We ran SCAN+rVV10 on L10 TiAl and found that its enthalpy of formation is -0.44 eV atom⁻¹. As measured, it has a formation enthalpy of -72.7 kJ/mol.
We ran DFT (PBEsol) on PtCu5 (C2/m) and found that its enthalpy of formation is -0.06 eV atom⁻¹.
We ran PET-MAD-S 1.6 (machine-learned potential) on CdZn3S2Se2 (Pmm2) and found that its enthalpy of formation is -0.89 eV atom⁻¹.
When C34H24Se2 (No. 15) is calculated with MACE-MPA-0+D3(BJ) (machine-learned potential) (remark: doubtful: it relaxed to a cell whose proportions differ from the given one's by over 8%), the enthalpy of formation is -0.04 eV atom⁻¹.
We ran r2SCAN meta-GGA on Sr3TiSnO7 (No. 107) and found that its enthalpy of formation is -2.97 eV atom⁻¹.
We ran r2SCAN meta-GGA on ScTiNb2Si2 (No. 46) and found that its enthalpy of formation is -0.63 eV atom⁻¹.
When Y2Ni3MnGe4 (No. 115) is calculated with r2SCAN meta-GGA (remark: doubtful), the enthalpy of formation is -0.69 eV atom⁻¹.
When TiRh2Al5 (Cm) is calculated with r2SCAN+SOC (remark: doubtful: it includes the strain energy of another functional's geometry), the enthalpy of formation is -0.57 eV atom⁻¹.
We ran rVV10 on C17H10N5O8Se4 (No. 2) and found that its enthalpy of formation is -0.13 eV atom⁻¹.
We ran BEEF-vdW on LaCrO4 (No. 88) (remark: doubtful: it includes the strain energy of another functional's geometry) and found that its enthalpy of formation is -2.68 eV atom⁻¹.
When MnGe2O5 (No. 2) is calculated with DFT (PBEsol) (remark: not the ground state), the enthalpy of formation is -1.65 eV atom⁻¹.
We ran rev-vdW-DF2 on Au2SiO3 (No. 11) and found that its enthalpy of formation is -1.27 eV atom⁻¹.
We ran mBEEF on PdCo2Si4 (No. 166) (remark: doubtful: it includes the strain energy of another functional's geometry) and found that its enthalpy of formation is -0.36 eV atom⁻¹.
We ran rVV10 on Sn2GeTeSe3 (P1) (P1 order with 42% unlike pairs) (remark: doubtful: it includes the strain energy of another functional's geometry) and found that its enthalpy of formation is -0.24 eV atom⁻¹.
When KScSiSe2S2 (No. 4) is calculated with SCAN+rVV10 (remark: doubtful: it includes the strain energy of another functional's geometry), the enthalpy of formation is -1.42 eV atom⁻¹.
We ran BEEF-vdW on Ag2AuSbTe4 (No. 121) and found that its enthalpy of formation is -0.01 eV atom⁻¹.
When NbAg (No. 123) is calculated with AM05, the enthalpy of formation is 0.24 eV atom⁻¹.
When Rh4CuZnGa2 (No. 123) is calculated with rMS-RPBEl, the enthalpy of formation is -0.52 eV atom⁻¹.
We ran PET-OMat-S (machine-learned potential) on BaSrPt2Ga3 (Cm) and found that its enthalpy of formation is -0.70 eV atom⁻¹.
When WVS2Se2 (P-6m2) is calculated with r2SCAN+D3(BJ), the enthalpy of formation is -0.86 eV atom⁻¹.
When NiPd2Co (I4/mmm) is calculated with HSE06 hybrid DFT (remark: doubtful: it includes the strain energy of another functional's geometry), the enthalpy of formation is -0.23 eV atom⁻¹.
We ran r2SCAN+D3(BJ) on In2STe2 (No. 12) and found that its enthalpy of formation is -0.50 eV atom⁻¹.
When Mo2Sn3S6Se4 (P3m1) is calculated with r2SCAN+rVV10, the enthalpy of formation is -0.48 eV atom⁻¹.
We ran TM on MoVSSe3 (No. 156) (remark: doubtful: it includes the strain energy of another functional's geometry) and found that its enthalpy of formation is -0.67 eV atom⁻¹.